Calculated properties

LaRhSi (space group No. 129), in the unit cell of CaRhSi by HSE06 (remark: without LO-TO splitting) -> highest phonon wavenumber at q = 0 (without LO–TO splitting) 346 cm-1
AuSbSr (space group No. 187) by SevenNet-l3i5 (machine-learned potential) (remark: without LO-TO splitting) -> highest phonon wavenumber at q = 0 (without LO–TO splitting) 132 cm-1
AsGa4PSb2 (space group No. 82), uniaxially strained by +0.5% along [100] by PET-OMAD-S (machine-learned potential) (remark: without LO-TO splitting) -> highest phonon wavenumber at q = 0 (without LO–TO splitting) 337 cm-1
In3Al2As3Sb2 (space group R3m) by PBEsol (remark: without LO-TO splitting) -> highest phonon wavenumber at q = 0 (without LO–TO splitting) 352 cm-1
ordered Mg0.75Hg0.25Te (space group No. 215), under 8 GPa pressure by HSE06 (remark: without LO-TO splitting) -> highest phonon wavenumber at q = 0 (without LO–TO splitting) 323 cm-1
MgCdSeS (space group Pmm2), -0.75% biaxial strain in the (001) plane by HSE03 (remark: without LO-TO splitting) -> highest phonon wavenumber at q = 0 (without LO–TO splitting) 276 cm-1
SrHfO3 (space group R3c), on the lattice of CaHfO3 by r2SCAN (remark: without LO-TO splitting) -> highest phonon wavenumber at q = 0 (without LO–TO splitting) 887 cm-1
AsS2Tl (space group No. 160) by LDA (remark: without LO-TO splitting) -> highest phonon wavenumber at q = 0 (without LO–TO splitting) 271 cm-1
Al3As2InSb2 (space group No. 160) by HSE06 (remark: without LO-TO splitting) -> highest phonon wavenumber at q = 0 (without LO–TO splitting) 368 cm-1
AlBaCuSi2 (space group No. 119), uniaxially strained by -0.8% along [001] by SevenNet-l3i5 (machine-learned potential) (remark: without LO-TO splitting) -> highest phonon wavenumber at q = 0 (without LO–TO splitting) 305 cm-1
AlLuS6Y2 (space group No. 146) by r2SCAN (remark: without LO-TO splitting) -> highest phonon wavenumber at q = 0 (without LO–TO splitting) 343 cm-1
PF3 (trifluorophosphine) (space group No. 40), under 1 GPa pressure by LDA (remark: without LO-TO splitting) -> highest phonon wavenumber at q = 0 (without LO–TO splitting) 831 cm-1
SSe3TeZn5 (space group No. 8), +2% biaxial strain in (001), no Poisson relaxation by PBEsol (remark: without LO-TO splitting) -> highest phonon wavenumber at q = 0 (without LO–TO splitting) 289 cm-1
CrB-type CaSi (space group Cmcm), -3% uniaxial strain along [100] by PBEsol (remark: without LO-TO splitting) -> highest phonon wavenumber at q = 0 (without LO–TO splitting) 380 cm-1; vs expt.: CaSi (Cmcm): highest zone-centre phonon = 355.9 cm⁻¹ (film, micro-Raman at room temperature)
CaRh2SnTl (space group No. 107), under 5 GPa pressure by r2SCAN (remark: without LO-TO splitting) -> highest phonon wavenumber at q = 0 (without LO–TO splitting) 250 cm-1
Mo2Co2PtNi (space group P4/mmm), on the lattice of Fe2Co2PtNi by r2SCAN (remark: without LO-TO splitting) -> highest phonon wavenumber at q = 0 (without LO–TO splitting) 304 cm-1
Ni3Si2Zr (space group No. 191) by PBEsol (remark: without LO-TO splitting) -> highest phonon wavenumber at q = 0 (without LO–TO splitting) 454 cm-1
K3TaSeTe3 (space group R3m), +1.6% uniaxial strain along [1-100] by PBEsol (remark: without LO-TO splitting) -> highest phonon wavenumber at q = 0 (without LO–TO splitting) 278 cm-1
AgLaZn2 (space group No. 216) by HSE06 (remark: without LO-TO splitting) -> highest phonon wavenumber at q = 0 (without LO–TO splitting) 155 cm-1
Al2MnPb (space group No. 139) by LDA (remark: without LO-TO splitting) -> highest phonon wavenumber at q = 0 (without LO–TO splitting) 252 cm-1
Ba2P2O7 (barium diphosphate) (space group No. 12) by MACE-MPA-0+D3(BJ) (machine-learned potential) (remark: without LO-TO splitting) -> highest phonon wavenumber at q = 0 (without LO–TO splitting) 1036 cm-1
MgHgO2 (space group R-3m) by r2SCAN (remark: without LO-TO splitting) -> highest phonon wavenumber at q = 0 (without LO–TO splitting) 679 cm-1
AuIn2 (space group No. 225), uniaxially strained by +1.6% along [111] by PET-OMAD-S (machine-learned potential) (remark: without LO-TO splitting) -> highest phonon wavenumber at q = 0 (without LO–TO splitting) 118 cm-1
Co3NiMn4 (space group Im-3m) by PET-OMat-S (machine-learned potential) (remark: without LO-TO splitting) -> highest phonon wavenumber at q = 0 (without LO–TO splitting) 292 cm-1
Ba3La (space group Cmmm) by PBEsol (remark: doubtful: it relaxed to a cell whose proportions differ from the given one's by over 8%; without LO-TO splitting) -> highest phonon wavenumber at q = 0 (without LO–TO splitting) 96 cm-1
NiV (space group No. 221) by PBEsol (remark: without LO-TO splitting) -> highest phonon wavenumber at q = 0 (without LO–TO splitting) 170 cm-1
GeO8SiZr2 (space group No. 12) by PBEsol (remark: without LO-TO splitting) -> highest phonon wavenumber at q = 0 (without LO–TO splitting) 807 cm-1
AuLiTe2 (space group No. 156) by SevenNet-l3i5 (machine-learned potential) (remark: without LO-TO splitting) -> highest phonon wavenumber at q = 0 (without LO–TO splitting) 380 cm-1
YV2Ge2 (space group I4/mmm) by LDA (remark: without LO-TO splitting) -> highest phonon wavenumber at q = 0 (without LO–TO splitting) 307 cm-1
LaAuSe2 (space group C2/m), -1% biaxial strain in the (001) plane by PBEsol (remark: without LO-TO splitting) -> highest phonon wavenumber at q = 0 (without LO–TO splitting) 234 cm-1
CaGaN3Sr2 (space group No. 123), sheared by +1.8% between the [110] and [001] axes by PBEsol (remark: without LO-TO splitting) -> highest phonon wavenumber at q = 0 (without LO–TO splitting) 808 cm-1
Sn4SiGe5 (space group Imm2) by PBEsol (remark: without LO-TO splitting) -> highest phonon wavenumber at q = 0 (without LO–TO splitting) 344 cm-1